DFT results

Calculations on InBP2 (R3m) with DFT-r2SCAN yield a bulk modulus B_0 of 89 GPa.
Calculations on Au2 Co1 O4 Si1 (Pc) with PBE+U yield a heat of formation of -1.5 eV per atom.
With DFT-PBEsol, we obtain for cubic rhenium trioxide (-1% uniaxial strain along [001]) an atomic volume of 13 Å³/atom. Experimentally, unstrained ReO3 (Pm-3m) has a volume of 13.02 Å³/atom (diffraction).
With SevenNet-l3i5 (machine-learned potential), we obtain for ZrVP (Pnma) an atomic volume of 15 Å³/atom. In the lab, ZrVP (Pnma) shows a volume of 15.39 Å³/atom (diffraction).
With DFT-PBEsol, we obtain for Si5 Sn2 (R3m) an electronic DOS in a window of about ±0.4 eV centered on the Fermi energy of 0.151 states/eV per atom.
Calculations on In1 N4 Sc2 Y1 (Pmm2) with PET-OMAD-S (machine-learned potential) yield a bulk modulus B_0 of 147 GPa.
Calculations on ThTiB4 (Cmmm) (on the lattice of ThVB4) with DFT-r2SCAN yield an electronic DOS in a window of about ±0.4 eV centered on the Fermi energy of 0.291 states/eV per atom.
With DFT-PBE, we obtain for β-manganese pyrovanadate (+3% biaxial strain in the (100) plane, other dimensions held) a net magnetic moment μ of 0.9 μB per atom.